First-principles data

PET-OMat-S (machine-learned potential) gives YCo3Ni2 (P6/mmm) a ΔE_f of -0.19 eV atom⁻¹. PET-OMat-S (machine-learned potential) predicts that LaRhIn2 (Cmcm) has a ΔE_f of -0.66 eV atom⁻¹. PBEsol predicts that AlGaTe2 (P4/mmm) (1 + 1 superlattice) has a ΔE_f of -0.23 eV atom⁻¹. r2SCAN predicts that Mg2LiY (P4/mmm) (superlattice with 2/2 periodicity) has a ΔE_f of -0.07 eV atom⁻¹. Experiment gives AuIn (phase not stated) a formation enthalpy of -10.8 kcal/mol, or -0.234 eV/atom (298.15 K). r2SCAN+D3(BJ)-ATM gives AuIn (P63/mmc) a ΔE_f of -0.27 eV atom⁻¹. PBEsol gives Ca2Mg4Se3S3 (P2/c) (2 + 2 superlattice) a ΔE_f of -1.60 eV atom⁻¹. HSE06 predicts that Cu3Ag3Sn2 (P21/m) (2 + 2 superlattice) (remark: doubtful: it includes the strain energy of another functional's geometry) has a ΔE_f of 0.00 eV atom⁻¹. r2SCAN gives LaYIr2AlGa2 (Cm) (2 + 2 superlattice) a ΔE_f of -0.84 eV atom⁻¹. PBEsol gives Ti2MoCo (P4/mmm) a ΔE_f of -0.26 eV atom⁻¹. HSE06 gives MgCo2In (P4/mmm) (remark: doubtful: it includes the strain energy of another functional's geometry) a ΔE_f of 0.32 eV atom⁻¹. r2SCAN gives LuHfMnNi2 (Pmmn) (2 + 2 superlattice) a ΔE_f of -0.36 eV atom⁻¹. r2SCAN predicts that In2Ga2AsPSb2 (P2) (superlattice with 1/1 periodicity) has a ΔE_f of -0.26 eV atom⁻¹. PET-OMAD-S (machine-learned potential) gives Zr6CdIn (F4132) (superlattice with 2/2 periodicity) a ΔE_f of -0.18 eV atom⁻¹. Experiment gives BaCl2Ba(OH)2 (phase not stated) a formation enthalpy of -1824.4 kJ/mol (298 K). MACE-MPA-0 (machine-learned potential) predicts that BaHOCl (P63mc) has a ΔE_f of -2.26 eV atom⁻¹. PET-OMat-S (machine-learned potential) predicts that Mn2Fe4SnSi (P4/nmm) (superlattice with 2/2 periodicity) has a ΔE_f of -0.13 eV atom⁻¹. r2SCAN gives MnNiN (P2/m) (superlattice with 1/1 periodicity) (remark: doubtful: it includes the strain energy of another functional's geometry) a ΔE_f of -0.15 eV atom⁻¹. r2SCAN+SOC predicts that Cu2Al3 (P-3m1) (remark: doubtful: it includes the strain energy of another functional's geometry) has a ΔE_f of -0.20 eV atom⁻¹. SevenNet-l3i5 (machine-learned potential) gives NbVC2 (Pmmm) (3 + 3 superlattice) a ΔE_f of -0.46 eV atom⁻¹. In the lab, PtCu3 (Pm-3m) shows a formation enthalpy of -43.19 kJ/mol (powder, direct synthesis calorimetry). PET-OMat-S (machine-learned potential) predicts that L12 PtCu3 has a ΔE_f of -0.15 eV atom⁻¹. When VB (Cmcm) is measured, the formation enthalpy is -138.49 kJ/mol (298 K). r2SCAN predicts that VB (Pnma) has a ΔE_f of -0.90 eV atom⁻¹. SCAN gives VWC2 (Imm2) (remark: doubtful: it includes the strain energy of another functional's geometry) a ΔE_f of -0.12 eV atom⁻¹. In the lab, InS (Pnnm) shows a formation enthalpy of -133.9 kJ/mol (298 K). HSE06 gives InS (Fm-3m) a ΔE_f of -0.42 eV atom⁻¹. r2SCAN predicts that BaSrMg6Ag4 (Pmmm) (superlattice with 1/1 periodicity) has a ΔE_f of -0.19 eV atom⁻¹. r2SCAN predicts that ordered Hg0.5Cd0.5S (Cm) has a ΔE_f of -0.49 eV atom⁻¹. optPBE-vdW predicts that AuAlZn (P4/nmm) (superlattice with 1/1 periodicity) has a ΔE_f of -0.30 eV atom⁻¹. PBEsol predicts that ordered Cd0.5Hg0.5Se (R-3m) has a ΔE_f of -0.28 eV atom⁻¹. PBEsol predicts that Au2MnRhS4 (P2/c) (superlattice with 2/2 periodicity) has a ΔE_f of -0.37 eV atom⁻¹. r2SCAN+rVV10 predicts that YPt2B2C (I4/mmm) has a ΔE_f of -0.72 eV atom⁻¹. TM predicts that Sc6SiGeS4 (Pmmm) (superlattice with 1/1 periodicity) (remark: doubtful: it includes the strain energy of another functional's geometry) has a ΔE_f of -1.64 eV atom⁻¹. r2SCAN predicts that W2IrCo (P4/mmm) has a ΔE_f of -0.05 eV atom⁻¹. r2SCAN gives YCu2Ni2In (P-4m2) (superlattice with 2/2 periodicity) a ΔE_f of -0.32 eV atom⁻¹. HSE06 predicts that LiLa2AuO2S2 (P-4m2) (remark: doubtful: it includes the strain energy of another functional's geometry) has a ΔE_f of -2.35 eV atom⁻¹.